Calculated properties

Calculations on CuSc2O3(TeO3) (P-1) with r2SCAN+rVV10 yield a largest local moment of 0.66 μ_B, a saturation magnetic polarisation J_s of 0.00 T and an energy gain of the FM state over the most stable alternative spin configuration of -2 meV per magnetic atom.
With revTPSS, we obtain for Mn₂Ni₆GaGe (#166) a largest local moment of 2.70 μ_B, a saturation magnetic polarisation J_s of 0.18 T and a magnitude of the spin polarisation of the Fermi-level density of states of 11 %.
With r2SCAN+rVV10, we obtain for CsMnAs (#129) a largest local moment of 4.08 μ_B, a saturation magnetic polarisation J_s of 0.00 T and an energy gain of the FM state over the most stable alternative spin configuration of -340 meV per magnetic atom. Measurements on it find an ordered moment of 4.07 μB (powder, for Mn, 10 K, neutron diffraction).
Calculations on Ca₅MgFe₄(CO₂)₂(CO₃)₁₂ (#2) with r²SCAN yield a largest local moment of 3.85 μ_B, a saturation magnetic polarisation J_s of 0.00 T and an energy gain of the FM state over the most stable alternative spin configuration of -24 meV per magnetic atom.
With r²SCAN, we obtain for Ti₂V₅Al (#123) a largest local moment of 2.02 μ_B.
Calculations on MnAl₄ (#229) with r²SCAN yield a largest local moment of 1.88 μ_B, a saturation magnetic polarisation J_s of 0.00 T, a magnitude of the spin polarisation of the Fermi-level density of states of 0.00 % and an energy gain of the FM state over the most stable alternative spin configuration of -146 meV per magnetic atom.
Calculations on Lu3FeCo2C3 (P42/mmc) with r²SCAN yield a largest local moment of 1.89 μ_B, a saturation magnetic polarisation J_s of 0.00 T, a magnitude of the spin polarisation of the Fermi-level density of states of 0.00 % and an energy gain of the FM state over the most stable alternative spin configuration of -72 meV per magnetic atom.
Calculations on FeIn2SiSe6 (C2/c) with r2SCAN+rVV10 yield a largest local moment of 3.32 μ_B, a saturation magnetic polarisation J_s of 0.00 T and an energy gain of the FM state over the most stable alternative spin configuration of -9 meV per magnetic atom.
Calculations on antiperovskite Mn₃HgN with r²SCAN yield a largest local moment of 3.42 μ_B, a saturation magnetic polarisation J_s of 0.61 T, a magnitude of the spin polarisation of the Fermi-level density of states of 32 % and an energy gain of the FM state over the most stable alternative spin configuration of -29 meV per magnetic atom.
With r2SCAN+U, we obtain for La₂NiO₅ (#7) (remark: the magnetic order is undecided) a largest local moment of 1.42 μ_B, a saturation magnetic polarisation J_s of 0.11 T, a magnitude of the spin polarisation of the Fermi-level density of states of 100 % and an energy gain of the FM state over the most stable alternative spin configuration of 0.0 meV per magnetic atom.
With r²SCAN, we obtain for LiBeSc₅V₂N₈ (#156) a largest local moment of 1.40 μ_B, a saturation magnetic polarisation J_s of 0.00 T, a magnitude of the spin polarisation of the Fermi-level density of states of 0.00 % and an energy gain of the FM state over the most stable alternative spin configuration of -94 meV per magnetic atom.
Calculations on MnCoSn₄ (#124) with r²SCAN yield a largest local moment of 3.77 μ_B, a saturation magnetic polarisation J_s of 0.00 T, a magnitude of the spin polarisation of the Fermi-level density of states of 0.00 % and an energy gain of the FM state over the most stable alternative spin configuration of -36 meV per magnetic atom.